Computed values

GaInO3 (P63/mmc)
functional: HSE06
calculated band gap: 2.94 eV
experimental value: GaInO3 (β-Ga2O3 type, C2/m): band gap 3.3 eV (approximate)

GeHfO4 (P-6m2)
functional: PBE
formation energy: -2.43 eV/atom

Al8CuRuMo2 (Pmm2), +1% (001) biaxial strain
functional: r2SCAN
density of states within about 0.4 eV of the Fermi level: 0.442 states/eV per atom
energy relative to the unstrained cell: 3.408 meV/atom
mean in-plane stress, positive in tension: 3.021 GPa

AlInScN3 (C2/m)
functional: PBEsol
remark: without LO-TO splitting
highest zone-center phonon: 661 cm-1

Cd3Se2Te (Cmc21), -1% biaxial strain in the (010) plane
functional: PBEsol
calculated smallest direct gap: 0.186 eV

molybdenum diarsenide (MoAs2) (C2/m), starting from the C2 structure
functional: PET-OMat-S (machine-learned potential)
volume: 17.2 Å³/atom
experimental value: MoAs2 (C2): volume 16.77 Å³/atom (diffraction)

SnZrHfS6 (P3m1)
functional: optB88-vdW
remark: doubtful: it includes the strain energy of another functional's geometry
formation energy: -1.38 eV/atom

Tl3NbS2Se2 (Fmm2)
functional: PET-MAD-S 1.6 (machine-learned potential)
bulk modulus: 23 GPa